{"formula": "Hf2ZrMoN4", "sg": "P2/m", "xc": "GGA-PBEsol", "computed band gap [eV]": 0.00}
{"formula": "PtS2", "sg": "Fd-3m", "xc": "HSE06@PBE", "computed band gap [eV]": 2.05, "lab value": "PtS2 (P-3m1): band gap = 0.7 eV (powder, quoted from Hulliger)"}